DFT results

Within SevenNet-0+D3(BJ) (machine-learned potential), M'-YTaO4 (P2/c) is found to have a formation energy from the elements of -3.35 eV atom⁻¹. Experimentally, it has a formation enthalpy of -2067 kJ/mol (M' monoclinic, powder, 298 K, oxide melt solution calorimetry with literature oxide enthalpies).
Within DFT-PBEsol, BaSr2Zr2Nb2O12 (R3m) is found to have a formation energy from the elements of -3.15 eV atom⁻¹.
A two-dimensional crystal of ZrTe2 (P-3m1) (thickness 1 layer) was studied in PBE+D3(BJ), where its formation energy from the elements equals -0.74 eV atom⁻¹.
A two-dimensional crystal of Sn2S3Se (Pmn2_1) (thickness 1 layer) was studied in r²SCAN+D3(BJ) (remark: doubtful: it includes the strain energy of another functional's geometry), where its formation energy from the elements equals -0.49 eV atom⁻¹.
NbW2V3C3 (R3) was studied in DFT-r2SCAN, where its formation energy from the elements equals -0.44 eV atom⁻¹.
Within SevenNet-l3i5 (machine-learned potential), InGa2AlP3As (Cm) is found to have a formation energy from the elements of -0.39 eV atom⁻¹.
Within MACE-MPA-0 (machine-learned potential), HfZrNb2O8 (I-42m) is found to have a formation energy from the elements of -3.00 eV atom⁻¹.
A sheet of Pt3Se4Te2 (P3m1) (1 layer) was studied in DFT (LDA) (remark: doubtful: it includes the strain energy of another functional's geometry), where its formation energy from the elements equals -0.36 eV atom⁻¹.